DFT results

With DFT (r2SCAN), we obtain for Al₂As₅In₄P in #156 an elastic constant C13 of 32.68 GPa, an elastic constant C33 of 136.0 GPa, an elastic constant C44 of 27.22 GPa, a Poisson's ratio (Hill average) of 0.280, a Vickers hardness (empirical estimate) of 5.055 GPa and a longitudinal speed of sound in a polycrystal of 4.736 km/s. Calculations on MgTi3Fe4 in R-3m with DFT (r2SCAN) (remark: doubtful) yield an elastic constant C13 of 52.22 GPa, an elastic constant C33 of 201.0 GPa, an elastic constant C44 of 55.76 GPa, a largest spin moment on one atom of 2.415 μB, a Poisson's ratio (Hill average) of 0.255 and a longitudinal speed of sound in a polycrystal of 5.701 km/s. Calculations on AlNp₂Rh₂ in #127 with DFT-PBEsol yield an elastic constant C13 of 125.7 GPa, an elastic constant C33 of 179.9 GPa, an elastic constant C44 of 37.73 GPa, a largest spin moment on one atom of 3.029 μB, a Poisson's ratio (Hill average) of 0.396 and a longitudinal speed of sound in a polycrystal of 3.729 km/s. Calculations on Br₆Li₂Zr in #162 with rev-vdW-DF2 yield an elastic constant C13 of 5.04 GPa, an elastic constant C33 of 24.72 GPa, an elastic constant C44 of 5.41 GPa and a Poisson's ratio (Hill average) of 0.249. With hybrid DFT (HSE06), we obtain for Cu₂Nb in #139 an elastic constant C13 of 120.3 GPa, an elastic constant C33 of 190.1 GPa, an elastic constant C44 of 90.96 GPa, a Poisson's ratio (Hill average) of 0.371, a longitudinal speed of sound in a polycrystal of 4.852 km/s and a transverse speed of sound in a polycrystal of 2.198 km/s. Calculations on CdF₆Pb in #148 with DFT (r2SCAN) (remark: doubtful: the cell is unstable against strain in DFT) yield an elastic constant C13 of 40.81 GPa and an elastic constant C33 of 122.9 GPa. Calculations on Fe₂MnPdPt₂ in #99 with DFT-PBEsol (remark: not the ground state) yield an elastic constant C13 of 165.8 GPa, an elastic constant C33 of 296.5 GPa, an elastic constant C44 of 115.1 GPa, a largest spin moment on one atom of 3.706 μB, a Poisson's ratio (Hill average) of 0.304 and a longitudinal speed of sound in a polycrystal of 4.932 km/s. With DFT (LDA), we obtain for AgAsCa in #187 an elastic constant C13 of 25.32 GPa, an elastic constant C33 of 80.38 GPa, an elastic constant C44 of 21.86 GPa, a Poisson's ratio (Hill average) of 0.306, a longitudinal speed of sound in a polycrystal of 4.309 km/s and a transverse speed of sound in a polycrystal of 2.276 km/s. With DFT-PBEsol, we obtain for Fe₆GaGe in #123 an elastic constant C13 of 178.5 GPa, an elastic constant C33 of 263.1 GPa, an elastic constant C44 of 132.1 GPa, a largest spin moment on one atom of 2.291 μB, a magnetocrystalline anisotropy (positive for an easy axis) of -0.004 meV/atom and a magnetocrystalline anisotropy per volume (positive for an easy axis) of -0.059 MJ/m³. Calculations on Li3VS3Te in R3m with DFT-PBEsol yield an elastic constant C13 of 9.17 GPa, an elastic constant C33 of 12.53 GPa, an elastic constant C44 of 8.75 GPa, a Poisson's ratio (Hill average) of 0.314, a longitudinal speed of sound in a polycrystal of 2.795 km/s and a transverse speed of sound in a polycrystal of 1.454 km/s. With hybrid DFT (HSE06), we obtain for LaPdCuZn in R3m an elastic constant C13 of 46.62 GPa, an elastic constant C33 of 106.5 GPa, an elastic constant C44 of 22.26 GPa, a Poisson's ratio (Hill average) of 0.327, a longitudinal speed of sound in a polycrystal of 3.824 km/s and a transverse speed of sound in a polycrystal of 1.938 km/s. With DFT-PBEsol, we obtain for AgInSe₂ in #166 an elastic constant C13 of 58.56 GPa, an elastic constant C33 of 99.16 GPa, an elastic constant C44 of 12.17 GPa, a Poisson's ratio (Hill average) of 0.383, a longitudinal speed of sound in a polycrystal of 3.695 km/s and a transverse speed of sound in a polycrystal of 1.612 km/s. Measurements on AgInSe2 (I-42d) find a longitudinal speed of sound of 3.3 km/s (by ultrasonic resonance interference, on a polycrystal). Measurements on AgInSe2 (tetragonal chalcopyrite, I-42d) find a transverse speed of sound of 1.515 km/s (ceramic, ultrasonic resonance interference). Calculations on GeMn₄Nb₂Si in #123 with DFT-PBEsol yield an elastic constant C13 of 159.2 GPa, an elastic constant C33 of 441.1 GPa, an elastic constant C44 of 82.72 GPa, a largest spin moment on one atom of 0.389 μB, a Poisson's ratio (Hill average) of 0.315 and a longitudinal speed of sound in a polycrystal of 6.621 km/s. With DFT-PBEsol, we obtain for Al₃AsIn₂P₄ in #160 an elastic constant C13 of 41.77 GPa, an elastic constant C33 of 144.8 GPa, an elastic constant C44 of 32.82 GPa, a Poisson's ratio (Hill average) of 0.284, a Vickers hardness (empirical estimate) of 5.703 GPa and a longitudinal speed of sound in a polycrystal of 5.811 km/s. With DFT-PBEsol, we obtain for B₂Ba₂CaO₆ in #166 an elastic constant C13 of 56.50 GPa, an elastic constant C33 of 82.53 GPa, an elastic constant C44 of 16.09 GPa, a Poisson's ratio (Hill average) of 0.395, a longitudinal speed of sound in a polycrystal of 4.882 km/s and a transverse speed of sound in a polycrystal of 2.032 km/s. With DFT (r2SCAN), we obtain for Al₂CuTi in #123 (in the unit cell of TiPtAl₂) an elastic constant C13 of 77.94 GPa, an elastic constant C33 of 144.5 GPa, an elastic constant C44 of 99.83 GPa, a Poisson's ratio (Hill average) of 0.233, a longitudinal speed of sound in a polycrystal of 6.525 km/s and a transverse speed of sound in a polycrystal of 3.851 km/s.